- AlGaAs$_2$ (010) in Cm, 6.0 Å film: DFT-r2SCAN electron affinity χ 4.41 eV
- orthorhombic calcium difluoride (010), 3.6 Å film: DFT-PBEsol electron affinity χ 1.57 eV
- Ga$_3$TeSe$_2$, ultrathin sheet: DFT-PBE electron affinity χ 3.89 eV
- zinc monoselenide (ZnSe), slab cut parallel to the (110) plane, about 8 Å thick, with S for the outermost Se: DFT-HSE06 electron affinity χ 3.40 eV
- gallium mononitride (GaN), slab cut parallel to the (110) plane, about 8 Å thick, with Al for the outermost Ga: DFT (LDA) electron affinity χ 3.93 eV
- gallium monoselenide (GaSe), ultrathin sheet: DFT-HSE06 electron affinity χ 3.28 eV
- rutile titanium(IV) oxide (001) in P4$_2$/mnm, 4.4 Å film: DFT-PBEsol electron affinity χ 3.97 eV [measured: TiO2 (rutile, P42/mnm): electron affinity 3.9 eV (approximate)]
- AlInSb$_2$ (11$\bar{2}$0) in R3m, 6.7 Å film: DFT-PBEsol electron affinity χ 4.56 eV
- Mo$_2$S$_3$Se in Cm, ultrathin sheet, 1 layer: DFT (LDA) (remark: doubtful) electron affinity χ 4.53 eV
- indium(II) selenide (InSe) in R3m, ultrathin sheet, 1 layer: DFT (LDA) electron affinity χ 4.69 eV [measured: InSe (layered, R3m): electron affinity 4.45 eV (few layers)]
- zinc-blende cadmium monosulfide (110) in F$\bar{4}$3m, 6.2 Å film: DFT-PBEsol electron affinity χ 4.14 eV [measured: CdS (P63mc): electron affinity 4.5 eV (approximate value)]
- PdLi$_2$H$_4$ (101) in I4/mmm, 11.0 Å film: DFT-HSE06 electron affinity χ 3.44 eV
- 4H-SnS2 in P63mc, sheet, 3 layers: PBE+D3(BJ) electron affinity χ 5.31 eV [measured: SnS2 (P-3m1): electron affinity 4.24 eV]
- GeSb2SeTe3, sheet: DFT (LDA) (remark: doubtful) electron affinity χ 5.20 eV
- diantimony triselenide (Sb$_2$Se$_3$), ultrathin sheet: DFT-PBEsol electron affinity χ 4.94 eV
- Al$_2$NP (11$\bar{2}$0) in R3m, 3.4 Å film: DFT-PBEsol electron affinity χ 3.26 eV
- CuPt-ordered AlInP$_2$ (11$\bar{2}$0) in R3m, 8.1 Å film: DFT-PBE electron affinity χ 4.03 eV
- Ge$_4$Si (001) in C2/m, 8.5 Å film, hydrogen-capped: HSE06@PBE electron affinity χ 3.18 eV
- SnAg$_2$BaS$_4$ (001) in I222, 8.3 Å film: PBEsol+D3(BJ) electron affinity χ 3.95 eV
- Cd$_4$BeSe$_2$Te$_3$ (010) in Cm, 8.6 Å film: DFT-r2SCAN electron affinity χ 3.77 eV
- Al$_4$P$_2$AsSb (11$\bar{2}$0) in R3m, 4.1 Å film: DFT-r2SCAN electron affinity χ 3.62 eV
- InSbSTe$_2$ in R3m, ultrathin sheet, 1 layer: revPBE+D3 (remark: doubtful) electron affinity χ 5.11 eV
- BiSbSe3 in R3m, sheet, 1 layer: rev-vdW-DF2 electron affinity χ 5.17 eV
- BiSbTe$_3$ in R3m, ultrathin sheet, 3 layers: PBE+rVV10L (remark: doubtful) electron affinity χ 4.49 eV